formula; space group; system; functional; remark; result; measured
amorphous InGaZnO_x (In/Ga/Zn molar ratio 1/1/2); -; "In atom (neighbours O at 2.04, 2.10, 2.10, 2.25 and 2.37 Å; nearest metal Ga at 2.97 Å; 2.33 Å from the defect) at an O vacancy (charge +1; the missing O was bonded to 1 In and 2 Ga; nearest metals Ga at 1.8 Å, Ga at 1.8 Å, In at 2.3 Å, Zn at 3.1 Å and Ga at 3.4 Å)"; r2SCAN meta-GGA; "a learned potential made the glass; this form is never the stable one in HSE06"; "s-orbital spin population in the atom's PAW sphere -0.001 electrons; np↑ − np↓ within the atomic PAW sphere 0.002 electrons; local d spin magnetization in the PAW sphere 0.006 electrons"; -
the gas-phase dissociative electron attachment e⁻ + GeH(SiH3) → GeH + SiH3⁻; -; -; ωB97M-V//ωB97X-D3(BJ); not checked against measurements; thermochemical threshold at 0 K 0.98 eV; -
the gas-phase reaction RuF3 + H2 → RuHF2 + HF; -; -; transition-state theory on ωB97M(2)//PBE0-D3(BJ); "not checked against measurements; oxidative addition wasn't searched"; "log10 of the rate per molecule in s⁻¹ at a co-reactant partial pressure of 100 Pa and 200 °C -1.1; log10 of the rate per molecule in s⁻¹ at a co-reactant partial pressure of 100 Pa and 300 °C -0.2; log10 of the rate per molecule in s⁻¹ at a co-reactant partial pressure of 100 Pa and 400 °C 0.4"; -
amorphous ZrO2; -; one He atom, at one cell's lowest site, centred 2.43 Å from the nearest atom of the undisturbed glass, closest contact He to Zr 2.48 Å; rev-vdW-DF2 on r²SCAN+rVV10 geometries; "not checked against measurements; a learned potential made the glass"; energy of solution from the gas phase (negative if energetically favourable) 0.23 eV; -
a-InGaZnO₄ (6.9 OH/nm²); -; C atom (bonded to H and 2 C) of intact adsorbed hexafluoroacetylacetone (enol), surface coverage 0.86 nm⁻²; r²SCAN ΔSCF on r²SCAN+rVV10 geometries; "its lab check passed, but had no case like this; one small patch, and a learned potential made the glass; the surface is metastable, as it has a lower form; at best metastable, as a reacted form is lower; a bond of the surface opens"; C 1s core-level binding energy (CLBE, from the surface's pre-adsorption vacuum level, aligned to one measured peak) 289.54 eV; -
Ga vacancy near the interface of Al2O3 on GaN(0001); -; 4.2 Å into the GaN from interface 2, the N face, (000-1), of GaN against Al2O3, at a site bonded to 4 N, Fermi level at the VBM of GaN, against α-Ga; HISS; "one site in one model; a hybrid's energy for a metal is a doubtful reference; not checked against measurements"; "E_f (q = 0) 8.00 eV; E_f (q = -1) 9.81 eV; E_f (q = -2) 12.06 eV; E_f (q = -3) 14.69 eV"; -
O-loss channel forming S(O)H⁻ in DEA to gaseous HSO₂; -; -; B2GP-PLYP-D3(BJ)//ωB97X-D3(BJ); not checked against measurements; thermochemical threshold at 0 K 2.54 eV; -
Al3Ni; Pnma; Ni vacancy; r²SCAN + dilute-defect thermodynamics with r²SCAN vibrations; this method missed its lab check on diffusion in compounds; "log10 of the equilibrium defect concentration per lattice site at 400 °C in the stoichiometric crystal -7.7; lg cd at thermal equilibrium, 400 °C, +0.2 at.% Al off stoichiometry, cd per lattice site -2.6; lg cd at thermal equilibrium, 400 °C, +0.2 at.% Ni off stoichiometry, cd per lattice site -11.6"; -
amorphous In-Ga oxide (In:Ga = 1:1); -; "In atom (neighbours O at 2.13, 2.14, 2.14, 2.15, 2.21 and 2.42 Å; nearest metal Ga at 2.93 Å; 4.98 Å from the defect) at an O vacancy (charge +1; the missing O was bonded to 1 In and 2 Ga; nearest metals Ga at 1.7 Å, In at 1.9 Å, Ga at 2.5 Å, Ga at 3.3 Å and In at 3.4 Å)"; HSE06 on r²SCAN geometries; "not checked against measurements; a learned potential made the glass; this method's Ga and In couplings were 30 to 70% too small in two measured radicals; the isotropic part lacks core polarization; this form is never the stable one in HSE06"; "isotropic hyperfine constant A_iso of ¹¹⁵In 49.5 MHz; ¹¹⁵In HFCC (smallest-magnitude principal component) 47.6 MHz; intermediate-magnitude principal value of the ¹¹⁵In hyperfine tensor 47.8 MHz; A_max(¹¹⁵In) (hyperfine principal value of largest magnitude) 53.0 MHz"; -
decomposition of surface-bound SiI to I* and Si* on Si-terminated TaSi₂ (101̄2); -; -; harmonic transition-state theory on r²SCAN+rVV10//rev-vdW-DF2; "the same calculation in rev-vdW-DF2 missed its lab check on barriers; the saddle is mainly another motion than the bond's breaking"; "log10(k1/s⁻¹), forward step, T = 200 °C 6.5; log10(k1/s⁻¹), forward step, T = 300 °C 7.5; log10(k1/s⁻¹), forward step, T = 400 °C 8.2"; -
Heusler Cu₂TiAl; -; -; DFT (PBEsol); -; unit-cell parameter a 5.9572 Å; a = 6.024 Å (diffraction)
Cl occupying the oxygen site in a-In₂O₃; -; in place of an O atom that was bonded to four In atoms at 2.05, 2.11, 2.20 and 2.23 Å; DD-PBE0; "a learned potential made the glass; not checked against measurements; one site in one model"; "energy of the oxygen vacancy filling reaction with half a molecule of Cl₂ (defect charge 0 unfilled and +1 filled, Fermi level at the conduction band minimum, negative if favoured) -1.03 eV; energy of the oxygen vacancy filling reaction with half a molecule of Cl₂ (defect charge +2 unfilled and +1 filled, Fermi level at the conduction band minimum, negative if favoured) -1.33 eV"; -
α-cristobalite SiO₂(101) surface with a single-silanol density of 4.9 nm⁻²; -; "reaction O-HfCl3* + H → O-HfCl2* + HCl (ligand's removal by a hydrogen atom; following O-H* + HfCl4 → O-HfCl3* + HCl; the grafted Hf is bonded to one O and one OH of the surface), slab model with a 1.63 nm² lateral cell"; rev-vdW-DF2//r²SCAN+rVV10; "not checked against measurements; a lower path may exist; no saddle was found"; "activation barrier from the adsorbed state 0.73 eV; energetic span δE, max(Ej − Ei) with state j after state i, desorption included 0.73 eV"; -
the reaction B2* → 2 B* on Ru/Si-terminated CsCl-type RuSi(110); -; -; optB88-vdW//rev-vdW-DF2; not checked against measurements; reaction energy with each species adsorbed separately 0.35 eV; -
protonation of adsorbed acac by H₂O* to form Hacac* and OH* on Ru(101̄1); -; Hacac: acetylacetone (enol), acac: acetylacetonate; harmonic transition-state theory on rev-vdW-DF2; "this method missed its lab check on barriers; the saddle is mainly another motion than the bond's breaking"; "log10(kf/s⁻¹) at 200 °C, per site at unit coverages 5.9; log10(kf/s⁻¹) at 300 °C, per site at unit coverages 6.9; log10(kf/s⁻¹) at 400 °C, per site at unit coverages 7.7; lg(k_rev/s⁻¹) at 300 °C, site-normalised, unit coverages 8.6"; -
clean molybdenum (110) surface; -; "reaction C4H10O3P* → C4H10O2P* + O* at a full inhibitor layer of butylphosphonic acid (bound by BuPO3H2 → PC4H10O3* + ½ H2; 5.9 per nm²), 1.54 nm² of surface per supercell"; transition-state theory on rev-vdW-DF2//r²SCAN+rVV10; "r2SCAN+rVV10 missed its lab check on layers' densities and losses; a structure isn't fully relaxed; other bonds change too; the products may lie far above their lowest places"; log10 of the reverse rate constant in s⁻¹ at 250 °C 0.1; -
GaN(0001)–Al₂SiO₅ interface structure; -; "Al atom (bonded to 5 O at 1.72 to 2.01 Å; 4.8 Å into the amorphous Al2SiO5 from the interface at the Ga face (0001) of GaN) in a stack"; HSE06 hybrid DFT; one small model of the interface; ground-state IAO charge of Al 1.37 e; -
chlorine interstitial (Cl_i) in amorphous In-Zn oxide with In:Zn = 5:1; -; site where it sits as a chloride ion in charge state -1, Cl bonded to two In atoms at 2.45 and 2.56 Å, EF at the CBM, relative to ½Cl₂; DD-PBE0; "a learned potential made the glass; not checked against measurements; one site in one model"; E_f (q = -1) -0.56 eV; -
TiSi₂ (titanium disilicide); No. 70; randomly distributed B_Si substitutional defects, 6.2 defects per 100 lattice sites, i.e. 9% of the Si sublattice; DFT (PBEsol); -; "minimum B–B nearest-neighbor distance 1.71 Å; minimum B–Ti nearest-neighbor distance 2.35 Å; minimum B–Si nearest-neighbor distance 1.97 Å; minimum Ti–Ti nearest-neighbor distance 2.92 Å; minimum Ti–Si nearest-neighbor distance 2.40 Å; minimum Si–Si nearest-neighbor distance 2.38 Å"; -
CH₂CNCH₂* dissociation into CH₂CN* and CH₂* on Cu(111); -; -; optB88-vdW//rev-vdW-DF2; the same calculation in rev-vdW-DF2 missed its lab check; transition-state energy relative to the adsorbed reactant 1.38 eV; -
wurtzite-structure GaN containing 8.33 at.% zinc and 8.33 at.% zirconium relative to total cations; -; σ = 0, single SQS configuration, Ga₄₀Zn₄Zr₄N₄₈; DFT-LDA; the same calculation in r2SCAN+rVV10 missed its lab check; "ε∞,⊥ 6.11; ε∞,∥ 6.37"; -
Ge1 Mg1 Ni1; No. 62; cell setting with b < a < c; r2SCAN meta-GGA; -; "unit-cell parameter a 6.451 Å; b 4.043 Å; unit cell dimension c 6.879 Å"; a = 6.474, b = 4.072, c = 6.943 Å (orthorhombic TiNiSi type, 300 K, Pnma setting, X-ray diffraction, on the paper's own axes)
GaN(0001), with three F for every four top Ga atoms; -; periodic surface cell, 1.40 nm² in area; r²SCAN+rVV10; the polar slab has an unscreened field; "slab VBM vs. vacuum -8.17 eV; vacuum-aligned CBM energy of the slab -5.71 eV"; -
the gas-phase ion-pair formation e⁻ + SiI(OMe)2 → SiI(OMe)⁻ + OCH3⁺ (rearranged) + e⁻; -; -; ωB97M-V//ωB97X-D3(BJ); not checked against measurements; thermochemical threshold at 0 K 9.20 eV; -
phosphorus–platinum neutral-atom pair in isolation; -; unrestricted formalism, lowest electronic state obtained; scalar-relativistic r²SCAN; -; "total spin squared ⟨S²⟩ at an interatomic distance of 0.6 Å 0.76; total spin squared ⟨S²⟩ at an interatomic distance of 0.7 Å 0.76; total spin squared ⟨S²⟩ at an interatomic distance of 0.8 Å 0.76; total spin squared ⟨S²⟩ at an interatomic distance of 0.9 Å 3.76; total spin squared ⟨S²⟩ at an interatomic distance of 1 Å 3.76; total spin squared ⟨S²⟩ at an interatomic distance of 1.1 Å 3.76"; -
β-Si3N4; P63/m; interstitial Ta, charge 0, spin 1/2, about S6 symmetry, nucleus: Ta with 6 N at 2.44 Å and 6 Si at 2.76 Å, part of the defect and with the most spin; r²SCAN on HSE06 geometries; "transition-metal guests' couplings missed their lab check; the orbital term is left out, and may be large; the isotropic part lacks core polarization; in a test radical the isotropic part was over 25% off the all-electron value"; ¹⁸¹Ta anisotropic hyperfine parameter b (A∥ = a + 2b) -15.8 MHz; -
CoSi2; Fm-3m; Ni migration by the interstitial mechanism; r2SCAN meta-GGA; not checked against measurements; "migration energy for three-dimensional diffusion 3.00 eV; highest saddle-point energy along the Ni diffusion path relative to bulk Ni 2.14 eV"; -
bare Ir(111); -; "N atom (in NH2; bonded to 2 H, and to 2 Ir of the surface) of the adsorbed product of the step NH3 → NH2* + H* (NH3 dissociates at a bond to H), coverage 0.98 per nm²"; r²SCAN ΔSCF on r²SCAN+rVV10 geometries; the product may have lower forms; N 1s binding energy (referenced to the Fermi level, calibrated to one measured line) 398.38 eV; -
4H-silicon carbide; -; Ge-for-C substitution, 4H polytype, hexagonal carbon site, q = +2, 2 unpaired spins, without phonon-carrier scattering, defect density 1e20 cm⁻³, orientation-averaged; HSE06 (partly with r²SCAN force constants) + T-matrix and Boltzmann transport; "the same calculation in r2SCAN missed its lab check on dopants that give free carriers; the defect's scattering is probably a little low; leaves out scattering by the defect's spin or reorientation; rough, as its electronic state depends on the k-points; the force constants are rough"; "phonon thermal conductivity kph at 300 K for a Casimir length of 20 nm 21.9 W m⁻¹ K⁻¹; phonon thermal conductivity kph at 300 K for a Casimir length of 100 nm 39.4 W m⁻¹ K⁻¹; phonon thermal conductivity kph at 300 K for a Casimir length of 1000 nm 51.8 W m⁻¹ K⁻¹"; -
the gas-phase reaction CoCp(C2H4)(CO) → CoCp(CO) + C2H4; -; -; r²SCAN-D4//PBE0-D3(BJ); this method missed its lab check; bond dissociation enthalpy (BDE) at 298 K 139.0 kJ mol⁻¹; -
a-Si₃N₄ (4.3 NH₂/nm², 4.3 NH/nm²) vs. a-SiO₂ (4.1 OH/nm²); -; initial uptake of (1-ethyl-1,4-cyclohexadiene)(ethylbenzene)ruthenium with no inhibitor, partial pressure of the precursor: 10 Pa; transition-state theory on HSE06-D3(BJ)//r²SCAN+rVV10 (no better than guessing on published processes); "r2SCAN+rVV10 missed its lab check on sticking probabilities; first steps on ideal surfaces, not a film's selectivity; one patch of a glass that a learned potential made; the limits are for a further step that takes 1 s or no time; the reference surface relaxed to a lower form; the slab has a lower form; this approach missed its lab check on selectivity; uptake on Si3N4 is rough; uptake on SiO2 is rough"; "lower bound on log10 of the Si₃N₄:SiO₂ uptake-rate ratio at 150 °C -14.9; lower bound on log10 of the Si₃N₄:SiO₂ uptake-rate ratio at 250 °C -12.0; lower bound on log10 of the Si₃N₄:SiO₂ uptake-rate ratio at 350 °C -9.7; upper limit of the base-10 logarithm of the uptake rate on Si₃N₄ relative to SiO₂ at 150 °C -9.8; upper limit of the base-10 logarithm of the uptake rate on Si₃N₄ relative to SiO₂ at 250 °C -4.1; upper limit of the base-10 logarithm of the uptake rate on Si₃N₄ relative to SiO₂ at 350 °C -1.6"; -
intralayer Mn interstitial in free-standing monolayer 2H-WSe₂; -; -; r²SCAN+rVV10; "the same atoms are lower as another defect; such values missed their lab check"; "(0/+) charge transition level above the VBM 0.49 eV; (0/+) charge transition level below the CBM 1.22 eV; position of the +1/0 defect transition level relative to E_vac -4.86 eV; (−/0) charge transition level above the VBM 1.62 eV; (−/0) charge transition level below the CBM 0.09 eV; position of the 0/-1 defect transition level relative to E_vac -3.73 eV"; -